Crystal & Space group & Method & Remark & Result & expt. \\
\hline
MnVO$_{3}$-II & - & r²SCAN & the magnetic order is undecided & largest atomic moment 4.01 μB; magnetisation 1.43 T; size of the spin polarisation at Fermi level 100 %; lead of parallel spins over the best other order 1 meV per magnetic atom & - \\
CsFeO2 & I-42d & r²SCAN+U & - & largest atomic moment 3.67 μB; magnetisation 0.00 T; lead of parallel spins over the best other order -343.7 meV per magnetic atom & CsFeO2 (Pbca): ordered moment 3.9 μB (for Fe, neutron powder diffraction) \\